DFT results

HSE06+D3(BJ) gives monoclinic magnesium lead iodide MgPb2I6 (space group C2/m, No. 12) (-1.5% axial strain in the [010] direction) a calculated lowest direct band-gap energy E_dir of 3.221 eV, an E_strain of 0.751 meV atom⁻¹ and a longitudinal stress in uniaxial tension (+) or compression (−) of -0.416 GPa.

HSE06 predicts that tetragonal scandium tantalum phosphide ScTaP2 (space group P4/mmm, No. 123) (keeping the ScZrP2 lattice) has a density of electronic states g(E) within roughly 0.2 eV on either side of the Fermi level of 0.457 states/eV per atom and a mean magnitude of the group velocity on the Fermi surface of 7.548 10⁵ m/s.

LDA predicts that orthorhombic Y3Zn2 intermetallic (space group Cmmm, No. 65) (remark: doubtful: it includes the strain energy of another functional's geometry) has an enthalpy of formation of -0.2 eV per atom.

PET-OMat-S (machine-learned potential) predicts that Ba4MgZn3Ge4 (space group I-42m) (remark: without LO-TO splitting) has a highest-frequency Γ mode without LO–TO splitting of 248 cm^-1.

WC predicts that tetragonal osmium aluminum silicide Os4Al3Si (space group P4/mmm, No. 123) has a density of electronic states g(E) within roughly 0.2 eV on either side of the Fermi level of 0.569 states/eV per atom.

HSE06 gives orthorhombic hafnium tantalum carbide HfTa3C4 (space group Cmmm, No. 65) a bulk modulus B0 of 326 GPa.

HSE06 gives orthorhombic yttrium iridium silicide Y2IrSi (space group Amm2, No. 38) (remark: without LO-TO splitting) a highest-frequency Γ mode without LO–TO splitting of 336 cm^-1.

Measurements on unstrained Pt2Si (I4/mmm) find a volume of 15.49 Å³/atom (diffraction). PBEsol predicts that alpha-Pt2Si (under biaxial strain of +2.4% in the (100) plane) has a mean atomic volume of 16 Å³ per atom.

PBEsol gives monoclinic Ge3Pt4Si (space group Cm, No. 8) a Debye characteristic temperature from elastic data of 226.5 K.

OFR2 predicts that Ti2InSb3 (space group P-4m2) has a density of electronic states g(E) within roughly 0.2 eV on either side of the Fermi level of 0.539 states/eV per atom.

HSE06 gives orthorhombic magnesium molybdenum oxide Mg2MoO5 (space group Cmcm, No. 63) a highest Γ-point phonon frequency of the simulation cell of 886.2 cm^-1.

r2SCAN+SOC gives rhombohedral barium palladium copper silicide BaPdCuSi (space group R3m, No. 160) an enthalpy of formation of -0.5 eV per atom.

r2SCAN+D3(BJ) predicts that Ba2LaNbO6 (space group C2/m) (+2% uniaxial strain along [010]) (remark: without LO-TO splitting) has a highest-frequency Γ mode without LO–TO splitting of 765 cm^-1.

As measured, Al0.75Ga0.25N (alloy, wurtzite, P63mc) has a band gap of 5.25 eV (film, 300 K, deep-UV photoluminescence). DD-r2SCANH gives trigonal gallium aluminum nitride GaAl3N4 (space group P3m1, No. 156) (+2.4% [0001] uniaxial strain, lateral dimensions fixed) a calculated Eg of 5.1 eV.

r2SCAN gives tetragonal titanium tin oxide TiSnO4 (space group I-4m2, No. 119) (under biaxial strain of +4.5% in the (001) plane) an out-of-plane strain normal to (001) of -4.873 %.

HSE06 predicts that orthorhombic Ag2Al intermetallic (space group Cmcm, No. 63) has a mean atomic volume of 17 Å³ per atom.